Simulation summary

Q: What does MS0 give for antifluorite Mg2Ge (space group Fm-3m)?
A: The cell volume per atom is 21.6 Å³/atom.

Task: estimate the DFT-PBEsol result for ilmenite-type calcium tin oxide (remark: without LO-TO splitting).
Answer: top zone-centre optical mode 601 cm-1

Task: estimate the mBEEF result for Ta₃C₂ (space group No. 127).
Answer: cell volume per atom 11.7 Å³/atom

Q: What does DFT-r2SCAN give for B₆P₅N (space group No. 189) (remark: doubtful: it includes the strain energy of another functional's geometry)?
A: The formation energy is -0.14 eV per atom.

Q: What does PET-OMat-S (machine-learned potential) give for MgZn₄SSe₄ (space group No. 160) (remark: without LO-TO splitting)?
A: The top zone-centre optical mode is 324 cm-1.

Q: What does AM05 give for RbKO₆ (space group No. 12)?
A: The cell volume per atom is 17.8 Å³/atom.

Task: estimate the DFT-PBEsol result for Y3PdIn2Al3 (space group P-62m).
Answer: cell volume per atom 21.3 Å³/atom

Q: What does mBEEF give for LuMoN3 (space group Cmcm)?
A: The hole eff. mass (directional harmonic avg.) is 0.682 m_e.

Q: What does HISS give for TaW₂Nb (space group No. 12)?
A: The theoretical E_g is 0.00 eV.

Task: estimate the DFT-HSE06 result for RbAgTe (space group No. 187) (same cell size and shape as CsAgTe).
Answer: theoretical smallest valence-to-conduction band gap at the same k-point 1.122 eV

Q: What does MGGAC give for BaSrTe₂ (space group No. 123) (uniaxial strain ∥ [001]: -2%)?
A: The theoretical E_g is 2.38 eV.

Task: estimate the DFT-PBEsol result for LiSr₂CuSb₂ (space group No. 187) (remark: without LO-TO splitting).
Answer: top zone-centre optical mode 418 cm-1

Task: estimate the LAK result for MnP-type nickel monosilicide (space group No. 62) ((001) in-plane biaxial strain of +4.5%, no out-of-plane cell relaxation).
Answer: N(E) within ~0.2 eV of E_F 0.304 states/eV per atom, strain energy 55.45 meV atom⁻¹ and ⟨σ_∥⟩ (tension positive) 14.18 GPa

Task: estimate the HLE17 result for YCoF₆ (space group No. 148).
Answer: total magnetic moment per atom 0.50 μ_B/atom

Q: What does DFT-PBEsol give for K₂AsOF₅ (space group No. 107)?
A: The formation energy is -2.37 eV per atom.

Task: estimate the DFT-PBEsol result for Ga₃P₂Sb (space group No. 119) (+2.4% equibiaxial strain in (001)) (remark: without LO-TO splitting).
Answer: top zone-centre optical mode 329 cm-1
When Ga3P2Sb (alloy, F-43m) is measured, the highest zone-centre phonon is 335 cm⁻¹ (film, Raman scattering).